First-principles data

At the GFN1-xTB (tight binding) level, Ge₅Si (space group P3m1) (+2.25% biaxial strain in the (11-20) plane, other dimensions held) shows an energy difference ΔE with respect to the unstrained lattice of 11.57 meV atom⁻¹ and a half-trace of the in-plane stress tensor (compression negative) of 3.187 GPa.

According to r²SCAN, CsCl-type RbBr (space group Pm3̄m) (+0.75% uniaxial strain along [110]) has an energy difference ΔE with respect to the unstrained lattice of 0.116 meV atom⁻¹ and a uniaxial stress (tension positive) of 0.165 GPa.

At the GFN1-xTB (tight binding) level, Mo₃WS₅Se₃ (space group P3m1) (+1.6% biaxial strain in the (0001) plane) (remark: doubtful: it relaxed to a cell whose proportions differ from the given one's by over 8%) shows an energy difference ΔE with respect to the unstrained lattice of 5.176 meV atom⁻¹ and a half-trace of the in-plane stress tensor (compression negative) of 2.797 GPa.

According to GGA-PBE, Ir₁₁Ni (space group P6̄m2) (+1.2% uniaxial strain along [1-100]) has a calculated VBM–CBM gap of 0.0 eV.

At the PBE+U level, Na₄CrF₇ (space group F4̄3m) shows a volume of 17 Å^3/atom.

According to SCAN, La₃FeAl₂O₉ (space group P4/mmm) has a density of states within about 0.4 eV of the Fermi energy of 0.164 states/eV per atom and an electron spin polarization in an energy window around EF of -54.12 %.

At the PET-OMat-S (machine-learned potential) level, Tl₆SiGeF₁₄ (space group Cmmm) (+1.2% biaxial strain in the (100) plane) shows a volume of 18 Å^3/atom.

At the GW (G₀W₀@PBE) level, Sc₃AlN₄ (space group P4̄3m) shows a calculated VBM–CBM gap of 3.5 eV.

At the r2SCAN+rVV10 level, MnCo₃PbGa₃ (space group R3) (+2% biaxial strain in the (0001) plane) shows a density of states within about 0.2 eV of the Fermi energy of 0.436 states/eV per atom, an electron spin polarization in an energy window around EF of -45.41 % and a highest spin moment of any atom of 3.502 μ_B.

At the PET-OMat-S (machine-learned potential) level, rock-salt HfN (+3.6% biaxial strain in the (111) plane) shows an energy difference ΔE with respect to the unstrained lattice of 36.91 meV atom⁻¹ and a half-trace of the in-plane stress tensor (compression negative) of 14.03 GPa.

At the r²SCAN level, Ga₆SbBi₅ (space group Pmm2) (+2.4% uniaxial strain along [100]) shows a density of states within about 0.4 eV of the Fermi energy of 0.078 states/eV per atom, an energy difference ΔE with respect to the unstrained lattice of 3.291 meV atom⁻¹ and a uniaxial stress (tension positive) of 1.467 GPa.

At the HSE06 level, LiZnN (space group P4₂/mmc) shows a calculated VBM–CBM gap of 1.0 eV. Experimentally, LiZnN (F-43m) has a band gap of 1.98 eV (photoacoustic spectroscopy).

According to LDA, AlBN2 (space group C2/m) (at 4.5 GPa) has a volume of 9 Å^3/atom.

At the GGA-PBEsol level, Cu₄OS (space group P4̄3m) (+2% uniaxial strain along [111]) shows a softest optical mode frequency at q = 0 (negative if unstable) of -25.81 cm^-1.

According to GGA-PBEsol, Al₃AsSb₂ (space group P3m1) has a unit-cell parameter a of 4.248 angstrom, a cell parameter along the c axis of 10.42 angstrom, a density of 4.073 g/cm³, an average nearest-neighbor distance of 2.564 angstrom, a minimum first-shell coordination distance d_min of Sb of 2.631 angstrom and a longest center-to-vertex distance in the Sb coordination polyhedron of 2.666 angstrom.

According to GGA-PBE, KScO₂ (space group R3̄m) has a unit-cell parameter a of 3.248 angstrom, a cell parameter along the c axis of 18.48 angstrom, a density of 3.424 g/cm³, an average nearest-neighbor distance of 2.311 angstrom, a minimum first-shell coordination distance d_min of K of 2.732 angstrom and a longest center-to-vertex distance in the K coordination polyhedron of 2.732 angstrom. When KScO2 (R-3m) is measured, a = 3.22, c = 18.3 Å (α-NaFeO2 type, powder) and the density is 3.46 g/cm³ (α-NaFeO2 type, powder).

According to PET-OMat-S (machine-learned potential), ThSb2 (space group P4/nmm) has a softest optical mode frequency at q = 0 (negative if unstable) of 45.85 cm^-1.

At the GGA-PBE level, Hg₂SSe (space group Cm) (remark: doubtful: it includes the strain energy of another functional's geometry) shows a formation energy per atom of -0.1 eV atom⁻¹.

At the PBE+D3(BJ) level, Ti2SiO2 (space group I-4m2) shows a softest optical mode frequency at q = 0 (negative if unstable) of -75.21 cm^-1.

At the PBE+U level, Ba₄MnO₅ (space group I4/m) shows a magnetic moment per atom of 0.0 μB per atom.

At the GGA-PBE level, Nb₂WMoSe₈ (space group Pmm2) (-1.5% uniaxial strain along [001]) shows a calculated VBM–CBM gap of 0.0 eV.

At the MACE-MPA-0 (machine-learned potential) level, InBNP (space group P3m1) shows a formation energy per atom of -0.1 eV atom⁻¹.

At the LDA level, CdI2-type GeSe₂ (on the lattice of SnSe2) shows a mean Fermi speed of 3.208 10⁵ m/s.

At the GGA-PBEsol level, SrPbTi₂O₆ (space group P4/mmm) (on the lattice of SrPbSn2O6) (remark: doubtful) shows a me* of 0.69 m_0.